{"formula": "rhombohedral KTlO2", "sg": "#166", "xc": "r2SCAN+rVV10", "V/N [A^3/atom]": 15.5}
{"formula": "monoclinic V2OF5", "sg": "#5", "xc": "r2SCAN+U", "V/N [A^3/atom]": 12.4}
{"formula": "rhombohedral Pb6MgGe7O21", "sg": "#148", "xc": "r2SCAN+rVV10", "V/N [A^3/atom]": 14.2}
{"formula": "orthorhombic LiCu3Si", "sg": "#63", "xc": "r²SCAN", "V/N [A^3/atom]": 11.5}
{"formula": "hexagonal CeCo3B2", "sg": "#191", "xc": "PBE", "V/N [A^3/atom]": 11.1, "measured": "volume 11.23 Å³/atom (diffraction)"}
{"formula": "tetragonal KAu2As", "sg": "#141", "xc": "r2SCAN+rVV10", "V/N [A^3/atom]": 31.1}
{"formula": "orthorhombic K2AgBi", "sg": "#63", "xc": "PBE", "V/N [A^3/atom]": 37.0, "measured": "K2AgBi (C2221): volume 35.01 Å³/atom (diffraction)"}
{"formula": "tetragonal Ti3Fe4Ge", "sg": "#141", "xc": "PBE", "V/N [A^3/atom]": 12.5}